{"compound": "Pb₂Mn₂STe₃", "space_group": "C2/m, #12", "method": "LDA", "remark": "not the ground state; doubtful: it includes the strain energy of another functional's geometry", "energy of formation [eV per atom]": -0.02}
{"compound": "Mg₂SiSe₄", "space_group": "P3̄m1, #164", "method": "AM05", "energy of formation [eV per atom]": -0.87}
{"compound": "Se₂Br", "space_group": "C2/m, #12", "method": "RPA@r2SCAN", "remark": "doubtful: it includes the strain energy of another functional's geometry", "energy of formation [eV per atom]": -0.05}
{"compound": "SrAsF", "space_group": "Cmcm", "method": "PBEsol", "energy of formation [eV per atom]": -2.34}
{"compound": "ScNi₂Cd", "space_group": "Fm3̄m, #225", "method": "HSE06", "energy of formation [eV per atom]": -0.31}
{"compound": "ordered HgS₀.₇₅Se₀.₂₅", "space_group": "P3m1, #156", "method": "SevenNet-l3i5 (machine-learned potential)", "energy of formation [eV per atom]": -0.15}
{"compound": "potassium hypochromate", "space_group": "I4̄2m, #121", "method": "WC", "remark": "doubtful: it includes the strain energy of another functional's geometry", "energy of formation [eV per atom]": -2.02}
{"compound": "zinc aluminum selenide", "space_group": "R3m, #160", "method": "r2SCAN+D3(BJ)", "energy of formation [eV per atom]": -0.87}
{"compound": "CuAu-ordered copper aluminum sulfide", "method": "LDA", "energy of formation [eV per atom]": -0.93}
{"compound": "Ag₂Sb₂MnSe₆", "space_group": "C2/c, #15", "method": "HSE06", "remark": "doubtful: it includes the strain energy of another functional's geometry", "energy of formation [eV per atom]": -0.30}
{"compound": "K₅HBr₄", "space_group": "R3̄m, #166", "method": "HSE06", "energy of formation [eV per atom]": -1.57}
{"compound": "Pb₂Al₂O₅", "space_group": "Immm, #71", "method": "r2SCAN", "energy of formation [eV per atom]": -1.97}
{"compound": "Sc₈Ru₂ZnHg", "space_group": "I4/mmm, #139", "method": "r2SCAN", "remark": "doubtful: it includes the strain energy of another functional's geometry", "energy of formation [eV per atom]": -0.37}
{"compound": "ordered Mg₀.₅Zn₀.₅O", "space_group": "P3m1, #156", "method": "PBEsol+D3(BJ)", "remark": "doubtful: it includes the strain energy of another functional's geometry", "energy of formation [eV per atom]": -2.08}
{"compound": "Zr₆SnBi₂", "space_group": "P6̄2m, #189", "method": "HSE06", "energy of formation [eV per atom]": -0.50}
{"compound": "NbMoB", "space_group": "Cmcm, #63", "method": "RPA@r2SCAN", "energy of formation [eV per atom]": -0.55}
{"compound": "arsenic(III) telluride", "space_group": "R3̄c, #167", "observed": "As2Te3 (C2/m): formation enthalpy = -38 kJ/mol", "method": "MACE-MPA-0 (machine-learned potential)", "energy of formation [eV per atom]": 0.07}
{"compound": "Ag₂Cu₄Al", "space_group": "R3m, #160", "method": "PBEsol", "energy of formation [eV per atom]": 0.05}
{"compound": "Sn4PbHgSe6", "space_group": "C2/m", "method": "TPSS", "energy of formation [eV per atom]": -0.43}
{"compound": "ordered HgTe₀.₅S₀.₅", "space_group": "P4/mmm, #123", "method": "PBEsol", "energy of formation [eV per atom]": 0.00}
{"compound": "ferroelectric LN", "space_group": "R3c, #161", "observed": "formation enthalpy = -1342 kJ/mol (rhombohedral, powder, 298 K, oxide melt solution calorimetry with thermochemical cycle)", "method": "LDA", "remark": "doubtful: it includes the strain energy of another functional's geometry", "energy of formation [eV per atom]": -2.93}
{"compound": "Hf₂TiSi₂", "space_group": "C2/m, #12", "method": "PBEsol", "energy of formation [eV per atom]": -0.74}
{"compound": "IrGa₂", "space_group": "Fm3̄m, #225", "method": "rev-vdW-DF2", "remark": "doubtful: it includes the strain energy of another functional's geometry", "energy of formation [eV per atom]": -0.29}
{"compound": "TiPt4S4Se6", "space_group": "P3m1", "method": "r2SCAN+D3(BJ)", "energy of formation [eV per atom]": -0.65}